Computed values

HSE gives monoclinic CsRbNa2Cu2P2 (space group Pm) a calculated band gap of 1.4 eV.
r²SCAN gives the (001) surface of SrMg2Ag (space group Cmcm) (4.2 Å film) a calculated band gap of 0.0 eV.
HSE gives monoclinic MgCu2SiS2TeSe (space group Cm) a calculated band gap of 2.0 eV.
GGA-PBEsol predicts that monoclinic NiCuTe4 (space group P2/m) has a calculated band gap of 0.0 eV.
HSE03 predicts that orthorhombic Rb2KOCl(100) (space group Cmcm) (4.1 Å thin film) has a calculated band gap of 1.5 eV.
HSE predicts that the (001) facet of orthorhombic GaS (gallium(II) sulfide) (space group Pnnm) (10.9 Å thin film) has a calculated band gap of 2.1 eV. Experimentally, bulk GaS (P63/mmc) has a band gap of 2.55 eV (derivative of transmittance and reflectance spectra).
r²SCAN predicts that the (10-10) surface of Hf6PtSe2 (space group P-62m) (19.2 Å film) has a calculated band gap of 0.0 eV.
HSE gives the (100) facet of orthorhombic KIO2F2 (potassium difluoroiodate) (space group Pca21) (8.3 Å thin film) a calculated band gap of 5.7 eV.
HSE predicts that rock-salt tantalum carbide (space group Fm-3m) has a calculated band gap of 0.0 eV.
GGA-PBEsol gives orthorhombic GaB4As5(100) (space group Imm2) (3.5 Å thin film) a calculated band gap of 1.3 eV.
HSE predicts that the (110) surface of Y5CuGa4 (space group P4/mmm) (9.8 Å film) has a calculated band gap of 0.0 eV.
optB88-vdW predicts that a thin film exposing the (11-20) face of MgZn2P2 (film thickness ~8 Å, plane indexed on the ordered lattice, Cd replacing the outermost Zn atoms) has a calculated band gap of 0.4 eV.
GGA-PBEsol predicts that tetragonal SrInN (space group P4/nmm) has a calculated band gap of 0.0 eV.
HISS predicts that eta-Ta2N3 has a calculated band gap of 0.0 eV.
HSE gives orthorhombic GaAlSb2 (space group Pmn21) a calculated band gap of 1.1 eV.
GGA-PBEsol gives a thin film exposing the (10-10) face of Mn3Cu4Ge2 (slab thickness of about 12 Å, surface indexed in the ordered cell) a calculated band gap of 0.0 eV.
HSE gives monoclinic Pb3STeSe (space group C2) a calculated band gap of 0.8 eV.
HSE predicts that Pb4GeTe5 (space group I4) has a calculated band gap of 1.3 eV.
HSE predicts that rhombohedral In3GaTe4(11-20) (space group R-3m) (6.4 Å thin film) has a calculated band gap of 0.0 eV.
HSE gives cubic Ba6HfO8 (space group Fm-3m) a calculated band gap of 3.8 eV.
HISS+SOC predicts that the (110) surface of NbCoCuIn (space group F-43m) (10.8 Å film) has a calculated band gap of 0.0 eV.
HSE gives the (100) surface of Ta4WC5 (space group C2/m) (18.0 Å film) a calculated band gap of 0.0 eV.
GAM gives rhombohedral Rh3Ga2Al2(0001) (space group R-3m) (20.2 Å thin film) a calculated band gap of 0.0 eV.
r2SCAN+SOC predicts that tetragonal Ti3Ir2Pd (space group P4/mmm) has a calculated band gap of 0.0 eV.